Computed values

According to optPBE-vdW, A15 RhNb3 has a volume of 17.3 Å³/atom. Experiment gives it a volume of 16.73 Å³/atom (diffraction).

According to HSE06 hybrid DFT, ordered Mg0.5Hg0.5GeAs2 (I-4, #82) has a density of 5.564 g/cm³, a mean distance to the nearest neighbour of 2.490 Å, a lattice constant a of 5.960 Å, a lattice constant c of 11.25 Å and a mean distance from Ge to its 4 nearest neighbours of 2.444 Å.

According to DFT (PBEsol), Ag3AlGa2O6 (C2/m) has a lowest optical phonon at the zone centre (negative if imaginary) of 87.73 cm⁻¹.

At the DFT (PBEsol) level, ZrHf2S6 (Cm, #8) shows a volume of 21.8 Å³/atom.

At the r2SCAN meta-GGA level, Zn2La2PSbO2 (P4mm, #99) (+1.5% axial strain in the [100] direction) shows an energy relative to the unstrained cell of 1.928 meV/atom and a uniaxial stress, positive in tension of 2.060 GPa.

At the DFT (PBEsol) level, ordered In0.4Al0.6Sb (Imm2, #44) shows a hole mass (harmonic mean over directions) of 0.111 m_e, a shear modulus (Hill average) of 25.50 GPa, a Young's modulus (Hill average) of 65.23 GPa, a Poisson's ratio (Hill average) of 0.279 and a Vickers hardness (empirical estimate) of 3.851 GPa.

At the r2SCAN+rVV10 level, CdBaOPo (P6_3mc, #186) shows a volume of 29.0 Å³/atom.

At the HSE06+D3 level, GaBr2I (C2/m, #12) (under 4 GPa pressure) shows a theoretical band gap of 3.78 eV.

At the HSE06 hybrid DFT level, La2Co4Bi3As (Amm2) (remark: doubtful: the cell isn't fully relaxed) shows a density of states within about 0.2 eV of the Fermi level of 0.311 states/eV per atom, a spin polarisation near the Fermi level of 10.20 % and a largest spin moment on one atom of 1.829 μB.

At the TM level, ordered Al0.5Ga0.5P0.25As0.25Sb0.5 (Amm2, #38) (remark: doubtful: the cell isn't fully relaxed) shows a formation energy of -0.17 eV/atom.

According to DFT (PBEsol), Sc2PBi (P63/mmc) (at 2 GPa) has a volume of 21.1 Å³/atom.

At the LAK level, MgYPdSi2 (F222) shows a density of states within about 0.4 eV of the Fermi level of 0.220 states/eV per atom.

According to HSE06 hybrid DFT, Ga4AgZnRh6 (I4/mmm, #139) has a density of states within about 0.4 eV of the Fermi level of 0.250 states/eV per atom and an energy of mixing from Rh3ZnGa2 and Rh3AgGa2 in the P4/mmm structure of 18.13 meV/atom.

According to PET-OMat-S (machine-learned potential), ZnAuTiMg (F-43m, #216) (in the unit cell of MgZrAuZn) has a lowest optical phonon at the zone centre (negative if imaginary) of 74.93 cm⁻¹.

According to PET-MAD-S 1.6 (machine-learned potential), Ta2ZrMoSi2 (Fmm2, #42) has a lowest optical phonon at the zone centre (negative if imaginary) of 118.9 cm⁻¹.

According to DFT (PBEsol), Hg2NiCo (P4/mmm, #123) (remark: not the ground state; doubtful: it relaxed to a cell whose proportions differ from the given one's by over 8%) has an elastic constant C12 of 141.0 GPa, an elastic constant C13 of 136.6 GPa, an elastic constant C33 of 148.4 GPa, an elastic constant C44 of 85.45 GPa, a largest spin moment on one atom of 1.088 μB and a Poisson's ratio (Hill average) of 0.384.

According to DFT (PBEsol), RhIr3Ti4Sb4 (P-43m, #215) has a mean electron effective mass of 0.63 m_e.

According to MACE-MPA-0 (machine-learned potential), PtLa2CaSr (P4/mmm, #123) has a shear modulus (Hill average) of 12.96 GPa, a Young's modulus (Hill average) of 34.30 GPa, an elastic constant C11 of 64.32 GPa, an elastic constant C12 of 32.65 GPa, an elastic constant C13 of 19.40 GPa and an elastic constant C33 of 37.28 GPa.

At the r2SCAN meta-GGA level, Ir7Hf (Fm-3m, #225) shows an electron-phonon coupling constant λ of 0.425 and an electrons' mean free path at 300 K of 7.924 nm.

At the PET-MAD-S 1.6 (machine-learned potential) level, InSc2LuN (P4/mmm, #123) shows a formation energy of -1.25 eV/atom.

At the r2SCAN meta-GGA level, ordered Mg0.4Zn0.6S0.2Se0.8 (R3m, #160) (+1.6% (10-10) biaxial strain, out-of-plane dimension fixed) (remark: without LO-TO splitting) shows a highest zone-center phonon frequency of 325 cm-1.

According to r2SCAN meta-GGA, PtTaZr (P4/nmm, #129) has a formation energy of -0.53 eV/atom.

At the HSE06+D3(BJ) level, InSeS2 (P1, #1) shows a highest zone-centre vibration of the computed cell of 384.1 cm⁻¹ and an energy of mixing from InSe3 and InS3 in the P1 structure of -2.649 meV/atom.

At the HSE12s level, Sn2NiSrSi (I4mm, #107) shows a lowest optical phonon at the zone centre (negative if imaginary) of 100.5 cm⁻¹.

According to DFT (PBEsol), CaCu2Al (R-3m) has a formation energy of -0.24 eV/atom.

At the DFT (PBEsol) level, PtSi2 (Fm-3m) shows a lowest optical phonon at the zone centre (negative if imaginary) of 254.3 cm⁻¹.

According to PET-OMat-S (machine-learned potential), AuRh2Mg3 (Cmmm, #65) has a lowest optical phonon at the zone centre (negative if imaginary) of 72.88 cm⁻¹.

According to r2SCAN+rVV10, CuO (P4_2/mmc, #131) has a volume of 10.7 Å³/atom. As measured, CuO (C2/c) has a volume of 9.85 Å³/atom (diffraction).

According to PBEsol+D3(BJ), LiICl2 (P6_3/mmc, #194) has a formation energy of -1.21 eV/atom.

According to PBEsol+DMFT, ordered MnSn0.5Si0.5 (Cmmm, #65) has a largest lasting moment of a d shell in the paramagnet of 1.053 μB, a largest instantaneous moment of a d shell of 2.178 μB and a mass enhancement of the quasiparticles of 2.236.

At the SCAN level, IrO2 (P4_2/mnm, #136) (-2% axial strain in the [110] direction) shows a density of states within about 0.2 eV of the Fermi level of 0.461 states/eV per atom.

According to PET-OMat-S (machine-learned potential), ordered Ba2In0.5Ga2.5Si (Imm2, #44) has a volume of 29.4 Å³/atom.